DFT results

Calculations on Al4TiLa (space group P6/mmm, No. 191) (+4.5% uniaxial deformation along [11-20], cell otherwise fixed) with DFT-PBEsol (remark: without LO-TO splitting) yield a top zone-centre optical mode of 351 cm⁻¹.

With DFT-PBEsol, we obtain for As2FeAlO6 (space group R3m, No. 160) (remark: doubtful) a computed bandgap of 0.64 eV.

With revPBE, we obtain for V3Ga3N8 (space group P-6, No. 174) (ε_[11-20] = -0.8%, uniaxial) (remark: doubtful: it includes the strain energy of another functional's geometry) a strain energy of 1.561 meV/atom.

Calculations on Ga6N5P (space group P3m1, No. 156) with DFT-PBE yield a near-Fermi-level density of states (DOS, window half-width ≈ 0.4 eV) of 0.044 states/eV per atom.

Calculations on KH2PO3Te (space group Cm, No. 8) (+2.4% uniaxial deformation along [010], cell otherwise fixed) with SCAN (remark: doubtful) yield a direction-averaged hole mass mh (harmonic mean) of 1.654 m_e.

Measurements on unstrained FeN (F-43m) find a volume of 9.99 Å³/atom (diffraction). With DFT-r2SCAN, we obtain for zinc-blende FeN (space group F-43m) (+1.5% biaxial strain in the (001) plane) a V/N of 9.4 A^3/atom.

Calculations on Nb3Ti2N5 (space group C2/m, No. 12) (ε_[100] = +1%, uniaxial) with optB88-vdW yield a near-Fermi-level density of states (DOS, window half-width ≈ 0.2 eV) of 0.427 states/eV per atom.

With DFT (LDA), we obtain for a two-dimensional structure of SnGeSeTe (-0.8% in-plane uniaxial strain perpendicular to the shortest lattice vector) a strain energy of 0.199 meV/atom and a σ2D (uniaxial, tensile positive) of -0.153 N/m.